1. Ta3Nb2Si2C3 (Imm2): DFT-PBEsol (remark: doubtful: the cell and its end members may not have kept one structure) mixing energy relative to Ta3Nb2C5 and Ta3Nb2Si5 in the Immm structure 295.1 meV/atom
2. CrAlO2Cl2 (Pmm2, No. 25): MACE-MPA-0+D3(BJ) (machine-learned potential) bulk modulus K 33 GPa
3. HfSiC2, (11-20) film, about 10 Å thick (on the ordered crystal's own axes), with V for the outermost Hf: DFT-PBEsol max. atomic spin moment m_s 0.528 Bohr magnetons
4. ordered Ga0.5Al0.5As(11-20) slab (P3m1, No. 156), 10.0 Å film: DFT-PBEsol specific surface energy 0.67 J/m2
5. WMoGe2Si2 (Cmmm, No. 65), V_W⁰, 36-atom cell: DFT-r2SCAN average outward relaxation of the first-neighbor shell around the defect -0.044 angstrom, maximum host-atom displacement 0.080 angstrom
6. orthorhombic tridymite (SiO2) (C2221): non-SCC DFTB (tight binding) volume per atom 13.9 Å³/atom; vs experimental value: volume 15.08 Å³/atom (diffraction)
7. phi-AgIn2(101) slab (I4/mcm, No. 140), 6.6 Å film: PW91 (remark: doubtful: it includes the strain energy of another functional's geometry) specific surface energy 0.54 J/m2
8. Zn6S5Te (P3m1, No. 156), Sb_Zn (site 2 of 6), 1 in 18: DFT (LDA) net spin magnetization integrated over the cell 0.998 Bohr magnetons, max. atomic spin moment m_s 0.258 Bohr magnetons